Simulation summary

## In3Ga2Al3N8 in P3m1, Cd substituting for Ga (site 2 of 2), 1 in 6
DFT (LDA) results
remark: doubtful: it includes the strain energy of another functional's geometry
substitutional energy: 3.33 eV

## hexagonal indium nitride, neutral native N interstitial, 36-atom cell
hybrid DFT (HSE06) results
remark: doubtful: the moment doesn't fit the electron count, so bands are partly filled on this k-mesh
computed largest gap near E_F: 0.554 eV
computed energy separation between the highest filled and lowest empty states: 0.000 eV
net spin magnetization integrated over the cell: 1.25 Bohr magnetons
maximum atom-resolved spin moment: 0.306 Bohr magnetons
experiment: undoped InN (P63mc): band gap 0.7 eV (photoluminescence)

## rhombohedral gallium phosphide in R3̄m, neutral vacant P site, 28-atom cell
DFT-PBEsol results
average nearest-neighbor outward relaxation at the defect site: -0.256 angstrom
maximum host-atom displacement: 0.444 angstrom

## monoclinic HfZr₄C₂N₃ in Cm
PBE+rVV10L results
average DOS within approximately ±0.4 eV of the Fermi level: 0.259 states/eV per atom